| Formula | Symmetry | System | experiment | Functional | Remark | Result |
|---|---|---|---|---|---|---|
| CsRb3Cd4O2S4 | P1 | - | - | GW (G0W0@r2SCAN) | - | calculated direct band gap 2.829 eV |
| CaTiN2 | P3m1 | - | - | HSE06 hybrid DFT | - | calculated direct band gap 3.204 eV; hole effective mass mh* harmonically averaged over directions 0.659 m_0 |
| monoclinic zirconium dioxide | P2_1/c | ε_[001] = -3%, uniaxial | unstrained ZrO2 (monoclinic, P21/c): smallest direct gap 5.3 eV (electron energy loss spectroscopy) | HSE06@PBE | - | calculated direct band gap 5.776 eV |
| PtSeO4 | Cmcm | at 5 gigapascals | - | DD-RSH-CAM | - | calculated direct band gap 2.384 eV |
| PbSi3 | Pmmn | with the lattice vectors of SnSi3 | - | HSE06 hybrid DFT | doubtful | calculated direct band gap 0.688 eV |
| Cd2Hg3ZnS6 | Cm | - | - | HSE06 hybrid DFT | - | calculated direct band gap 1.261 eV |
| Rb2MgCdF6 | Fm-3m | -2% biaxial strain in the (001) plane | - | r2SCANh | - | calculated direct band gap 7.010 eV |
| MgNa2SnS4 | P-42m | with the lattice vectors of MgAg2SnS4 | - | DFT (PBEsol) | - | calculated direct band gap 1.841 eV |
| Ca2Ag2ZrSe4S | Cm | - | - | GW (G0W0@r2SCAN) | - | calculated direct band gap 1.375 eV |
| La2HfN2S2 | I4/mmm | - | - | HSE06 hybrid DFT | - | calculated direct band gap 1.811 eV |
| Mg4Te3S | Amm2 | - | - | SCAN | - | calculated direct band gap 2.269 eV |
| C6H2B2Cl2Se4 | P-1 | under biaxial strain of -3% in the (001) plane, other dimensions fixed | - | DD-r2SCANH | - | calculated direct band gap 4.889 eV |
| CaSrSTe | R3m | - | - | r2SCAN meta-GGA | - | calculated direct band gap 2.690 eV |
| Ga2B2N3As | Imm2 | - | - | r2SCAN+rVV10 | - | calculated direct band gap 2.238 eV |
| A-type yttria | P-3m1 | - | Y2O3 (Ia-3): band gap 5.5 eV | HSE06 hybrid DFT | - | calculated direct band gap 6.081 eV |
| Al3Ga4N4P3 | Imm2 | - | - | HSE06 hybrid DFT | - | calculated direct band gap 0.833 eV |